the Boltzmann equation for a metal (on r²SCAN's electron-phonon coupling, with PBEsol's spin-orbit correction) predicts that Pb2Rh [I4/mcm, #140] has a r2SCAN electron mean free path at 300 K, including any spin-orbit correction of 4.0 nm, a resistivity due to phonon scattering at 300 K, calculated with the r2SCAN functional and any correction for spin-orbit interaction of 57.81 uOhm cm, an electrical resistivity of a square nanowire 8 nm wide at 300 K (r2SCAN, with any SOC correction) of 71.9 uOhm cm, an electron Drude lifetime τD at T = 300 K from r2SCAN, with spin–orbit correction if any of 6.2 fs, a resistivity anisotropy ρ_max/ρ_min of 1.43 and an intrinsic (phonon-limited) resistivity along the easy transport direction at 300 K of 52.00 uOhm cm. r²SCAN+rVV10, quasi-harmonic to first order gives sulvanite-type NbCu3Te4 a r²SCAN mean coefficient of linear thermal expansion (CLTE) between 300 and 1000 K of 12.7 ppm/K, a constant-volume thermal pressure coefficient at 300 K from the r2SCAN functional of 1.39 MPa/K, a r2SCAN-calculated mean Grüneisen constant at 300 K of 0.90 and an average linear CTE at 300 K (r2SCAN) of 12.3 ppm/K. r2SCAN meta-GGA predicts that the (021) surface of YSc2S4 [Cmmm] has a work function φ of 4.47 eV. anisotropic Eliashberg theory in r²SCAN gives PtBaGe3 [I4mm, #107] an anisotropic Eliashberg Tc (r2SCAN) of 0.3 K. r²SCAN+rVV10 predicts that Sr2MgB2O6 [C2/m, #12] has a volume per atom of 11.2 Å3/atom. Experimentally, it has a volume of 11.35 Å³/atom (113 K, diffraction). r²SCAN+rVV10 predicts that monoclinic TiBa2O4 has a volume per atom of 17.5 Å3/atom. As measured, it has a volume of 17.65 Å³/atom (diffraction). r²SCAN+U predicts that Ag2ZnMnO4 [P2/c] has a density of 6.91 g/cm^3 and a decomposition energy ΔEd (compound minus competing phases) of -36 meV/atom. Boltzmann equation in the hybrid HSE06 predicts that wurtzite CdO [P63mc] has a HSE06 BTE fraction of phonon thermal conductivity arising from intermode tunneling at 300 K of 0.38 %, a κph anisotropy ratio (max/min, 300 K, HSE06-BTE) of 1.30, a HSE06-BTE phonon thermal conductivity at 300 K, minimised over all directions of 18.86 W m-1 K-1, a HSE06 mean relative line width of the phonon modes at 300 K from the Peierls-Boltzmann equation of 1.07 % and an average lattice thermal conductivity at 300 K (HSE06) of 20.7 W m-1 K-1. Eliashberg theory (on r²SCAN's linear response, with PBEsol's spin-orbit correction) gives SnSc4S2 [R-3m, #166] (spin-orbit: if heavy) a r2SCAN superconducting coherence length in the clean limit, including any spin-orbit correction of 551 nm and an electron–phonon coupling constant times mean square phonon energy (r2SCAN, including any spin–orbit correction) of 158 meV². HSE06 hybrid DFT predicts that ZnLiKO2 [C2/m, #12] has a calculated minimum direct energy gap of 3.96 eV. r2SCAN meta-GGA predicts that cubic double perovskite WMgPb2O6 has a ΔEf of -2.08 eV/atom. G0W0@r²SCAN, with spin-orbit coupling where it matters, at 300 K predicts that BiSe2 [C2/m] (start: r²SCAN, carriers: electrons) has an n-type DOS effective mass md* at the G₀W₀ level of 0.25 m_e.